DFT results

With PBEsol, we obtain for ordered Na2Mo0.5W0.5O4 (F-43m, cubic) a volume per atom of 13.5 Å³ per atom.
Calculations on rocksalt tin selenide (Fm-3m, cubic) with AM05 yield a volume per atom of 26.4 Å³ per atom. As measured, it has a volume of 27.27 Å³/atom (diffraction).
Calculations on Mn5FeSn2 (Amm2) (-2% uniaxial strain along [010]) with PBEsol yield a volume per atom of 13.0 Å³ per atom.
Calculations on cubic perovskite calcium titanate with PBEsol yield a volume per atom of 11.4 Å³ per atom. Experimentally, CaTiO3 (Pnma) has a volume of 11.18 Å³/atom (diffraction).
Calculations on Hg2SeTe (R3m) (-2% uniaxial strain along [0001]) with PBE+D3 yield a volume per atom of 32.2 Å³ per atom.
Calculations on PrDy3CoS7 (Cm, monoclinic) with PBE yield a volume per atom of 22.4 Å³ per atom.
Calculations on Sc5Ni4Si6 (Immm, orthorhombic) with PBE yield a volume per atom of 15.4 Å³ per atom.
Calculations on WTiO4 (Cmmm, orthorhombic) (under uniaxial strain of +2% in the [001] direction) with PET-MAD-S 1.6 (machine-learned potential) yield a volume per atom of 10.9 Å³ per atom.